{"compound": "MoTeSe", "space_group": "P-3m1", "method": "r2SCAN+rVV10", "net spin moment [μ_B/atom]": 0.00}
{"compound": "CsScIBr3", "space_group": "P21/c", "method": "HSE06", "computed bandgap energy [eV]": 4.18}
{"compound": "AgAsS2", "space_group": "Cc", "method": "r2SCAN+rVV10", "compression modulus [GPa]": 41}
{"compound": "As2S3", "space_group": "P63", "method": "r2SCAN+rVV10", "volume per atom [Å3/atom]": 25.8, "experimental value": "As2S3 (P21/c): volume 23.14 Å³/atom (diffraction)"}